Task: estimate the r2SCAN+rVV10 result for ThPo (Pm-3m, No. 221).
Answer: formation energy -0.94 eV per atom

Q: What does r2SCAN meta-GGA give for NaZrMnH6 (P4/nmm)?
A: The electronic permittivity by r2SCAN is 6.77.

Q: What does r2SCAN meta-GGA give for KNa2Mg2Sb4 (P4/nmm, No. 129)?
A: The net magnetic moment is 0.00 μB per atom.

Task: estimate the r2SCAN+rVV10 result for Na6SeI (Amm2, No. 38).
Answer: formation energy -0.72 eV per atom

Q: What does r2SCAN meta-GGA give for Au2Be (I4/mmm, No. 139)?
A: The density is 15.55 g/cm³, the energy above competing phases is -6 meV/atom, the cohesive energy is 3.67 eV/atom and the states at Fermi level is 0.23 per eV per atom.

Task: estimate the r2SCAN+D4 result for ordered Ga2Ge0.5Si0.5S2 (R3m, No. 160).
Answer: net magnetic moment 0.00 μB per atom

Task: estimate the r2SCAN meta-GGA result for KRh2B2 (I4/mmm, No. 139).
Answer: density 4.94 g/cm³, energy above competing phases 30 meV/atom, cohesive energy 5.14 eV/atom and states at Fermi level 0.23 per eV per atom

Task: estimate the r2SCAN meta-GGA result for Sc3B2N3 (Cmmm, No. 65).
Answer: shear modulus 153.4 GPa and Young's modulus 371 GPa

Task: estimate the r2SCAN meta-GGA result for ordered Sr0.5Ca0.5TeO3 (P1, No. 1).
Answer: calculated band gap 3.94 eV

Task: estimate the HSE06 hybrid DFT result for Y2CSe (R-3m).
Answer: calculated band gap 0.37 eV

Task: estimate the DFT-LDA result for In2NbS2 (R3m, No. 160).
Answer: volume 20.8 Å³ per atom

Q: What does r2SCAN meta-GGA give for BaGa4 (I4/mmm)?
A: The resistivity at 300 K of a square wire 8 nm wide in r2SCAN is 41.2 μΩ cm.

Q: What does r2SCAN meta-GGA give for CaNi2As2 (I4/mmm, No. 139)?
A: The width of the clear window above the lowest plasmon is 0.00 eV, the width of the hyperbolic range of photon energy is 0.00 eV, the chroma C* is 15, the lightness L* is 76, the redness a* is -8 and the yellowness b* is 13.

Task: estimate the r2SCAN meta-GGA result for MgHgIn (P4mm).
Answer: width of the hyperbolic range of photon energy 0.00 eV, chroma C* 1, lightness L* 95, redness a* -1, yellowness b* -1 and least plasma energy over polarisations 7.26 eV

Task: estimate the r2SCAN meta-GGA result for Tl2MgZrS4 (C2/c).
Answer: volume 23.4 Å³ per atom

Q: What does r2SCAN meta-GGA give for ScNiP (F-43m, No. 216)?
A: The density is 4.96 g/cm³, the energy above competing phases is 137 meV/atom and the cohesive energy is 5.17 eV/atom.

Q: What does GGA-PBEsol give for MgZrIr2 (Fm-3m, No. 225)?
A: The resistivity at 300 K of a square wire 8 nm wide is 68.9 μΩ cm.

Q: What does r2SCAN meta-GGA give for Mg2TcRuB2 (F222, No. 22)?
A: The formation energy is -0.17 eV per atom.

Task: estimate the GGA-PBE result for Lu3Al (P-62m, No. 189).
Answer: density 8.69 g/cm³, energy above competing phases 118 meV/atom, cohesive energy 4.09 eV/atom and states at Fermi level 1.28 per eV per atom

Q: What does PET-OMat, anharmonic (SCPH), static frequency at 300 K, on a structure that the potential relaxed and DFT didn't give for LaZn2Ga2 (I4/mmm, No. 139) (temperature: 300)?
A: The static frequency of the lowest optical mode at Γ at 300 K by SCPH in a learned potential is 59 cm⁻¹.

Task: estimate the r2SCAN meta-GGA result for CaSn2Sb2Te (P4/nmm, No. 129).
Answer: share of sunlight that a flat surface absorbs 26 %, plasmonic quality −ε1/ε2 at 532 nm 0.86, reflectance at 532 nm 73 %, transmittance of daylight through a film 10 nm thick 21 %, contrast of the reflectance between polarisations at 532 nm 5 points and ratio of the second-greatest to the greatest of the three principal plasma energies 1

Task: estimate the DD-r2SCANH result for zabuyelite (dilithium carbonate) (C2/c, No. 15).
Answer: excess of the least direct gap over the band gap by DD-r2SCANH 0.11 eV

Q: What does the Hubbard-I limit (on PBEsol, with multiplets scaled to measurement) give for Tm3ScTe6 (C2/m, No. 12)?
A: The f ion's valence in the Hubbard-I limit is 3 and the energy to bring an electron from the filled bands into the f shell, in the Hubbard-I limit is 2.2 eV.

Task: estimate the GGA-PBE result for rock-salt tin antimonide.
Answer: volume 29.6 Å³ per atom
When it is measured, the volume is 28.79 Å³/atom (diffraction).

Task: estimate the r2SCAN meta-GGA result for GaHf2SbTe2 (P-4m2, No. 115).
Answer: resistivity at 300 K 42.3 μΩ cm

Task: estimate the r2SCAN meta-GGA result for V2Cu3Ga8 (I-43d, No. 220).
Answer: net magnetic moment 0.00 μB per atom

Q: What does r2SCAN meta-GGA give for Na2H2SeS (Pmc21, No. 26)?
A: The volume is 23.6 Å³ per atom.

Task: estimate the r2SCAN+rVV10 result for vysotskite (palladium monosulfide) (remark: without LO-TO splitting).
Answer: highest zone-center phonon frequency 395 cm⁻¹
Experiment gives it a highest zone-centre phonon of 400.1 cm⁻¹ (tetragonal PdS, ceramic, 10 K, Raman scattering).

Q: What does r2SCAN meta-GGA give for NOClF2 (Pm, No. 6)?
A: The net magnetic moment is 0.00 μB per atom.

Task: estimate the r2SCAN meta-GGA result for bismuth orthotantalate (C2/c, No. 15).
Answer: bulk modulus 144 GPa

Task: estimate the GW (G₀W₀@r2SCAN) result for KZn(CO3)F (P-6c2, No. 188).
Answer: calculated band gap 7.77 eV

Task: estimate the r2SCAN+D4, at 0 K, by one route result for WOBr4 (I4).
Answer: spontaneous polarisation 20.5 μC/cm²